Simulation summary

| compound | space group | case | theory | remark | result | expt. |
|---|---|---|---|---|---|---|
| Rb3InAs2 | Ibam, No. 72 | - | r²SCAN+rVV10 | - | shear modulus 9 GPa; Young's modulus 24 GPa | - |
| Nb3Tc | P4/mmm, No. 123 | (112) surface plane | r²SCAN | - | surface energy 2.9 J/m² | - |
| CdSO4 (cadmium(II) sulfate) | Cmcm, No. 63 | - | r²SCAN | - | binding energy of a hydrogen-like donor 130.4 meV; orbital radius of a hydrogen-like donor 7.0 Å; static permittivity that screens a point charge 8.9 | - |
| SrLaMnNbO6 | Pc, No. 7 | - | r²SCAN | - | shear modulus 64 GPa; Young's modulus 167 GPa | - |
| ZrGa | I41/amd | - | r²SCAN | - | net magnetic moment 0.0 μB per atom | - |
| BiCuSb14Te24 | Cm, No. 8 | - | r²SCAN+rVV10 | - | volume 32 Å³ per atom | - |
| MgGa2SiN4 | I-42m, No. 121 | - | evGW0 | - | calculated band gap 4.8 eV | - |
| ordered Mg0.5Cd0.5Se0.5S0.5 | Pna2_1, No. 33 | (320) surface plane | r²SCAN | - | surface energy 0.5 J/m² | - |
| Ba2AgO2Br2 | I4/mmm, No. 139 | - | r²SCAN+rVV10 | - | density 6.03 g/cm³; energy above competing phases -43 meV/atom; cohesive energy 4.44 eV/atom; states at Fermi level 0.10 per eV per atom | - |
| Cu7GaAl4 | P-1, No. 2 | - | r²SCAN | - | shear modulus 69 GPa; Young's modulus 178 GPa | - |
| Sc2GeTe4 | C2/m, No. 12 | - | HSE06 | - | calculated band gap 0.8 eV | - |
| Sr3Rh(CN)3 | P6_3/m, No. 176 | - | the study of doping limits (r²SCAN, against HSE06's band edges) | - | n-type doping limit below the conduction-band bottom -0.078 eV; p-type doping limit above the valence-band top 0.32 eV | - |
| AlNbO4 (aluminium niobate) | Pm, No. 6 | - | HSE06 | - | formation energy -2.9 eV per atom | - |
| BaMnCuAs2 | P4/nmm | - | r²SCAN | - | formation energy -0.8 eV per atom | - |
| CsTaN2 | I-42d, No. 122 | - | DD-r²SCANH with spin-orbit coupling | - | excess of the least direct gap over the band gap by DD-r2SCANH 0.05 eV | - |
| Y3AlSe6 | Cmc2_1, No. 36 | - | r²SCAN+rVV10 | - | shear modulus 28 GPa; Young's modulus 74 GPa | - |
| Fe5CoAl6 | P2/m, No. 10 | (20-1) surface plane | r²SCAN | - | surface energy 1.9 J/m² | - |
| ScIn2S4 | Imma, No. 74 | - | HSE06 | - | calculated band gap 0.0 eV | - |
| Lu2MgNi9 | R3m, No. 160 | - | r²SCAN | - | root-mean-square Fermi velocity 2.69 10⁵ m/s; plasma frequency along a 3.42 eV; plasma frequency along b 3.42 eV; plasma frequency along c 2.33 eV | - |
| TiTeSe | P2_1/m, No. 11 | - | r²SCAN+rVV10 | - | volume 25 Å³ per atom | - |
| double perovskite Ba2YBiO6 | - | - | HSE06 | - | calculated band gap 3.8 eV | - |
| Bi23AuTe24Se24 | Cm, No. 8 | (010) surface plane | r²SCAN+rVV10 | - | surface energy 0.5 J/m² | - |
| UReB3 | P63/mmc | - | r²SCAN | - | density 13.37 g/cm³; energy above competing phases -30 meV/atom; cohesive energy 6.89 eV/atom; states at Fermi level 0.47 per eV per atom | - |
| ZrNb2C2 | Immm | - | r²SCAN | - | formation energy -0.7 eV per atom | - |
| Ca16Zr15WO48 | P-1, No. 2 | - | r²SCAN0 | the magnetic order is undecided | net magnetic moment 0.0 μB per atom | - |
| Cd7Al8SnSb8Te8 | P1, No. 1 | - | HSEsol | - | net magnetic moment 0.0 μB per atom | - |
| Mo8Cr | I4/mmm, No. 139 | - | r²SCAN | - | shear modulus 124 GPa; Young's modulus 318 GPa | - |
| As4S4 (arsenic(II) sulfide) | C2/c, No. 15 | - | r²SCAN+rVV10 | - | volume 25 Å³ per atom | volume 25.07 Å³/atom (diffraction) |
| Mn2Sn3O8 | C2/m | - | r²SCAN+U | - | swelling on filling with Li 10.0 %; mean voltage on filling with Li 1.46 V; energy above rivals once filled with Li 119 meV per atom; Li atoms taken up per formula unit 2; mean binding energy of Li in the voids 1.46 eV | - |
| LiMnTiO4 | C2/c | - | r²SCAN+U | - | bulk modulus 123 GPa | - |
| AgSbTe | C2/m, No. 12 | neutral vacancy on the Te sublattice, at the Te-rich extreme | r²SCAN+rVV10 | - | formation energy 1.0 eV | - |
| Sc3GeN2 | P6_3/mmc, No. 194 | - | r²SCAN+rVV10 | - | bulk modulus 153 GPa | - |